PBEsol0 predicts that Ba3ZrTi2O9 in P4/mmm (-2.4% biaxial strain in the (001) plane) has a computed smallest valence-to-conduction band gap at the same k-point of 4.132 eV.

r²SCAN predicts that PbSi₅N₈ in R3̄m has a hole conductivity effective mass (directional harmonic mean) of 0.955 mₑ.

r2SCAN+rVV10 predicts that Sb₂SSeTe in R3m (under biaxial strain of -1.5% in the (0001) plane) has an elastic strain energy of 3.972 meV/atom and an average of the two in-plane principal stresses (tension taken as positive) of -1.521 GPa.

GGA-PBEsol predicts that Cs2CdPbCl6 in Fm-3m has an atomic volume of 31.6 Å³ per atom.

GGA-PBE gives iron in I4/mmm an atomic volume of 10.9 Å³ per atom. In experiments on Fe (Im-3m), the volume is 11.73 Å³/atom (diffraction).

LDA predicts that ordered Hf₀.₅Zr₀.₂₅Ti₀.₂₅S₂ in P2/m (remark: doubtful: it includes the strain energy of another functional's geometry) has a heat of formation of -1.62 eV per atom.

GGA-PBEsol gives trigonal lithium niobate (-3% [112̄0] uniaxial strain) a cell parameter along the c axis of 13.93 angstrom, a density ρ of 4.740 g cm⁻³, an average nearest-neighbour interatomic distance of 1.900 angstrom, a shortest bond length from Nb to its first coordination sphere of 1.862 angstrom, a maximum first-shell bond length around niobium of 2.170 angstrom and a mean transverse strain ε_trans of 0.750 %. In experiments on unstrained LiNbO3 (R3c), a = 5.148, c = 13.848 Å (powder XRD). In experiments on unstrained LiNbO3 (trigonal, R3c), the density is 4.64 g/cm³ (X-ray density).

GGA-PBE predicts that VWC in P3m1 has an atomic volume of 11.8 Å³ per atom.

GGA-PBEsol gives germanium carbide in P3m1 (under biaxial strain of -4.5% in the (0001) plane) a me* of 0.69 mₑ.

LDA predicts that In₃Ga₃As₅Sb in Cm (+2.25% strain along the [010] axis, no transverse cell relaxation) has an elastic strain energy of 4.422 meV/atom and a σ (uniaxial, tension positive) of 2.374 GPa.

GGA-PBE gives Li₂HfWO₆ in R3 (-3% [0001] uniaxial strain) an atomic volume of 10.8 Å³ per atom.

GGA-PBEsol gives NbMo₃ in Cmmm an atomic volume of 15.8 Å³ per atom.